Simulation summary

When niobium monophosphide [P6₃/mmc] is calculated with PET-OMAD-S (machine-learned potential) (remark: doubtful: it relaxed to a cell whose proportions differ from the given one's by over 8%), the bulk modulus is 165 GPa. Experiment gives NbP (I41md) a bulk modulus of 207 GPa (synchrotron XRD in a diamond anvil cell).
We ran GGA-PBEsol on a freestanding sheet of ordered ScPSe₀.₅S₁.₅Te (remark: doubtful) and found that its electron affinity is 5.15 eV.
We ran GGA-PBEsol on AgCuS [Cmcm] (+2.25% biaxial strain in the (100) plane) (remark: doubtful) and found that its mean in-plane stress, positive in tension is 1.268 GPa.
We ran WC on CoBC [P-6m2] (at 3 GPa) and found that its net moment is 0.53 μB/atom.
We ran GGA-PBEsol on Nb₄CN₃ [Cmmm] and found that its energy of formation is -1.08 eV/atom.
We ran PBE+D3(BJ) on MoSSe [P6̄m2] (biaxially strained by -2.25% in the (0001) plane) (remark: doubtful) and found that its hole mass (harmonic mean over directions) is 0.949 m_e.
We ran LDA on cubic CsPbBr3 [Pm-3m] and found that its volume is 38.5 Å³/atom. In the lab, it shows a volume of 40.45 Å³/atom (diffraction).
When SiC [P63/mmc] is calculated with RPBE, the density of states within about 0.2 eV of the Fermi level is 0.114 states/eV per atom and the energy relative to the R3m structure is 794.1 meV/atom.
When half-Heusler MnPdSb [F4̄3m] is calculated with r²SCAN, the elastic Debye temperature is 240.7 K.
When TiAu2 [I4/mmm] is calculated with GGA-PBEsol, the density of states within about 0.2 eV of the Fermi level is 0.607 states/eV per atom, the mean Fermi velocity is 2.049 10⁵ m/s, the spin polarisation near the Fermi level is 31.93 %, the largest spin moment on one atom is 0.227 μB, the Drude plasma energy (mean over directions) is 2.274 eV and the Drude plasma energy (in the basal plane) is 2.482 eV.
We ran LDA on ordered In₀.₇₅Al₀.₂₅As [P3m1] and found that its volume is 26.2 Å³/atom.
We ran EAM (force field) on L10 NiFe [P4/mmm] (external pressure of 15 GPa) (remark: without LO-TO splitting) and found that its top optical phonon is 579 cm-1.